First-principles data

When V5Ge3B [P63/mcm] is calculated with r²SCAN, the G-modulus is 128 GPa and the Young's modulus of elasticity is 292 GPa.
When Fe3GaLi4O8 [#115] is calculated with r2SCAN+U, the maximum local magnetic moment is 3.96 μ_B, the saturation magnetisation μ_0M_s is 0.00 T and the energy of the lowest non-ferromagnetic order relative to the ferromagnetic state is -183 meV per magnetic atom.
We ran r²SCAN on MnTi [#221] (NM calculation) and found that its volume per atom is 13.0 Å³ per atom.
When ordered In0.25Ga1.75O3 [#2] is calculated with r²SCAN, the volume per atom is 10.9 Å³ per atom.
We ran PBEsol+DMFT at 600 K with a fixed double counting, paramagnetic on Ga5NiRh6 [#71] and found that its paramagnetic DMFT band gap is 0.0 eV, its DMFT mass enhancement is 1.79, its γ_DMFT per f.u. is 25.2 mJ/(mol K²), its equal-time local moment from DMFT is 1.178 μ_B and its long-lived local magnetic moment (DMFT) is 0.65 μ_B.
We ran r²SCAN on Y2IrO6 [P21/c] and found that its formation energy from the elements is -2.48 eV atom⁻¹.
We ran r²SCAN on BaBiO6SrY [#216] and found that its crystallographic density D_x is 6.58 g cm⁻³, its energy relative to competing phases is 52 meV atom⁻¹ and its cohesive energy is 5.35 eV atom⁻¹.
We ran r2SCAN+rVV10 on Hg2CdTeS2 [Cmc21] and found that its crystallographic density D_x is 6.92 g cm⁻³, its energy relative to competing phases is 69 meV atom⁻¹ and its cohesive energy is 2.24 eV atom⁻¹.
When Al3Si2P3 [R3m] is calculated with HSE, the theoretical minimum vertical gap between the valence and conduction bands is 1.34 eV.
When Cu2KS4V [#40] is calculated with r²SCAN, the G-modulus is 12 GPa and the Young's modulus of elasticity is 32 GPa.
When BaIn2P2 [#11] is calculated with r2SCAN+rVV10, the net magnetic moment μ is 0.00 μ_B/atom.
We ran r²SCAN on La2MgO4(1 0 0) surface [#64] (alternative slab cut) (remark: may be polar) and found that its surface energy per unit area is 2.37 J m⁻².
When I6IrV [#162] is calculated with r2SCAN+D4 (remark: the magnetic order is undecided), the net magnetic moment μ is 0.00 μ_B/atom.
When BBeFe [#62] is calculated with r²SCAN, the maximum local magnetic moment is 1.23 μ_B, the saturation magnetisation μ_0M_s is 0.00 T, the magnitude of the spin polarization at the Fermi level is 0.00 % and the energy of the lowest non-ferromagnetic order relative to the ferromagnetic state is -51 meV per magnetic atom.
We ran r²SCAN on MnRh4 [I4/m] and found that its G-modulus is 124 GPa and its Young's modulus of elasticity is 315 GPa.
We ran r2SCAN with independent particles and HSE06's gap on BGGSe [#1] (gap: HSE06, wavelength: 589, thickness: 500) and found that its spread in the absorption edge across light polarizations is 0.20 eV, its α at λ = 589 nm is 0.00 per μm, its theoretical maximum solar cell efficiency for a film 500 nm thick is 5.1 %, its electronic contribution to the relative permittivity at the independent-particle level is 6.39 and its Abbe number is 8.9.
When BLiSi [#186] is calculated with derived from diffusion Monte Carlo on cohesion (with LDA's fixed nodes) and from the RPA on formation and cohesion (on r2SCAN's orbitals), the RPA underbinding in the cohesive energy is 0.21 eV atom⁻¹.
We ran r²SCAN on Ir3SiZn2(10-10) surface [#164] and found that its work function is 4.90 eV.
We ran r²SCAN on Ca4MgO5 [#12] and found that its formation energy from the elements is -3.11 eV atom⁻¹.
When O11Si4V2 [#2] is calculated with r2SCAN+U, the volume per atom is 11.5 Å³ per atom.
We ran r²SCAN on AlLa2Ni4Si3(1 1 3) surface [#115] (NM calculation) and found that its surface energy per unit area is 1.47 J m⁻².
We ran r²SCAN on CaCu5-type YCu5 [P6/mmm] and found that its volume per atom is 14.5 Å³ per atom. As measured, it has a volume of 14.81 Å³/atom (diffraction).
When AlGeTe [#166] is calculated with vdW-DF-cx, the net magnetic moment μ is 0.00 μ_B/atom.
We ran r²SCAN on YIrSn [Pnma] and found that its reaction energy for release of solid Y is 2.09 eV per Y atom.